r2SCAN gives Zr3SnO8 (P-43m) a static dielectric constant κ of 35.
r2SCAN+U, with PBEsol+U's ε∞ gives Fe8O9 (P-1) a static dielectric constant κ of 18.
HSE06 predicts that Y4O4S3 (Cm) has a static dielectric constant κ of 19.
r2SCAN gives CuBC4N4 (P-43m) a static dielectric constant κ of 3.
r2SCANh predicts that NaGaGe2O6 clinopyroxene has a static dielectric constant κ of 9.
r2SCAN0 gives ZnAl2O4 spinel a static dielectric constant κ of 8. In the lab, ZnAl2O4 (Fd-3m) shows a static permittivity of 8.6 (microwave dielectric measurement).
r2SCAN+rVV10 gives SnTe (Pnma) a static dielectric constant κ of 38. In the lab, SnTe (Fm-3m) shows a static permittivity of 1770 (298 K, infrared).
r2SCANh gives CaThN2 (R-3m) a static dielectric constant κ of 42.
r2SCAN+U, with HSE06's ε∞ predicts that double perovskite Sr2CoTeO6 has a static dielectric constant κ of 15.
PBE0 gives orthorhombic perovskite ScAlO3 a static dielectric constant κ of 18.
r2SCAN predicts that cubic pyrochlore Ca2Ta2O7 has a static dielectric constant κ of 62. As measured, Ca2Ta2O7 (monoclinic weberite polytype) has a static permittivity of 22.6 (ceramic, microwave frequency, corrected for porosity).
r2SCAN+rVV10 gives ZnScGaO4 (R3m) a static dielectric constant κ of 14.
HSE06 predicts that SrGa2Sb2O7 (R32) has a static dielectric constant κ of 12.
r2SCAN gives GeSi2O6 (C2/c) a static dielectric constant κ of 4.
r2SCAN gives defect chalcopyrite HgIn2Te4 (I-4) a static dielectric constant κ of 14. When HgIn2Te4 (defect stannite, I-42m) is measured, the static permittivity is 9.64 (single crystal, along c, 300 K, infrared reflectivity).
HSE06 gives Hg2SiO4 (Pnma) a static dielectric constant κ of 12.
r2SCAN predicts that Zn4SeS3 (Pmn21) has a static dielectric constant κ of 9.
r2SCANh predicts that SiSe (Cmc21) has a static dielectric constant κ of 9.
HSE06 predicts that In2SiO5 (Pnnm) has a static dielectric constant κ of 7.
r2SCANh gives wurtzite-stannite Li2CdGeS4 a static dielectric constant κ of 7.
r2SCAN gives SrSnGeO5 (C2/c) a static dielectric constant κ of 11.
r2SCAN+D4 predicts that Cd(C5H3O2N2)(N3) (P21/c) has a static dielectric constant κ of 5.
r2SCAN gives DyNbO4 (I41/a) a static dielectric constant κ of 19. In the lab, DyNbO4 (C2/c) shows a static permittivity of 17.8 (ceramic, microwave frequency (GHz)).
HSEsol gives MgCdTe2 (P-4m2) a static dielectric constant κ of 8.
r2SCAN gives O3-NaScO2 a static dielectric constant κ of 15.
r2SCAN+U, with PBEsol+U's ε∞ predicts that Ca3Ti5O12 (R-3c) has a static dielectric constant κ of 13.
r2SCAN, with HSE06's ε∞ gives CdNpO4 (Cmmm) a static dielectric constant κ of 14.
PBE0 predicts that Ba8In8O19 (Cm) has a static dielectric constant κ of 16.
HSE06 predicts that chalcopyrite CuAlS2 (I-42d) has a static dielectric constant κ of 7. In the lab, CuAlS2 (I-42d) shows a static permittivity of 7.
HSEsol predicts that Rb2Te2 (Pbam) has a static dielectric constant κ of 9.
r2SCANh gives wolframite-type ScTaO4 (P2/c) a static dielectric constant κ of 21.
r2SCANh predicts that LiNO3 (R-3c) has a static dielectric constant κ of 7.